First-principles data

* hexagonal Mg3Ga2Al4 [P-62m, no. 189]: isotropic Eliashberg theory in PBEsol isotropic Eliashberg T_c 0.2 K
* Si2ON2 [Cmc21]: r²SCAN+D4 V/N 11.8 Å3/atom; vs observed: volume 11.81 Å³/atom (diffraction)
* monoclinic VO2F [Cc, no. 9]: DFT-r2SCAN ρ 3.49 g cm⁻³, cohesive energy E_c 5.40 eV/atom
* triclinic Ba2P2TeO9 [P-1, no. 2]: DFT-r2SCAN ρ 4.69 g cm⁻³, energy above the lowest-energy combination of other phases -10 meV per atom, cohesive energy E_c 5.37 eV/atom
* ScNb4GaSi2 [Fmm2]: a learned potential, which relaxed it where DFT didn't volume of the structure optimised with an ML potential alone 16.69 Å3/atom, ΔE_f (MLIP-only relaxation) -0.606 eV/atom, energy above the hull after geometry optimization with a machine-learning force field alone 51 meV per atom
* rhombohedral Li3PdHF2 [R3m, no. 160]: a learned potential, harmonic, on a structure that the potential relaxed and DFT didn't frequency of the softest zone-centre optic mode with a machine-learning interatomic potential (negative when imaginary) 66 cm^-1, highest zone-centre mode wavenumber from an ML force field neglecting LO/TO splitting 1064 cm^-1, lowest cell-doubling zone-boundary phonon frequency (MLIP, imaginary modes shown as negative) 34 cm^-1, frequency of the most unstable phonon mode with a machine-learned interatomic potential (negative, or 0 if all modes are stable) 0 cm^-1, MLIP maximum phonon frequency 1198 cm^-1, ⟨ω_ph⟩ (ML potential) 377 cm^-1
* tetragonal Sr2Bi [I4/mmm, no. 139]: r²SCAN+rVV10 E_form -0.95 eV/atom
* hexagonal V7CrB8P4 [P-6m2, no. 187]: DFT-r2SCAN ρ(300 K) 20.3 micro-ohm cm
* HgAsO3 [P-31m]: DFT-HSE06 computed minimum direct band gap 2.86 eV
* tetragonal YInSe [P4/nmm, no. 129]: r²SCAN+rVV10 V/N 25.2 Å3/atom
* InGaS2 [P63mc]: G0W0 with spin-orbit coupling computed band gap 2.41 eV
* rhombohedral PaReO6 [R-3, no. 148]: DFT-HSE06 computed minimum direct band gap 2.88 eV
* YPt [Cmcm]: phonons alone in PBEsol, at 300 K electron mean free path at room temperature 8.3 nm
* monoclinic LiZrCl4 [P2/m, no. 10]: the Bethe-Salpeter equation (on r²SCAN's bands) Bethe-Salpeter binding energy E_b of the first singlet exciton 1.622 eV, E(S_1) − E(T_1) 467.9 meV
* hexagonal Nb4BAs3 [P-6m2, no. 187]: DFT-r2SCAN V/N 16.6 Å3/atom
* trigonal AgTeSe [P-3m1, no. 164]: r²SCAN+rVV10 E_form 0.01 eV/atom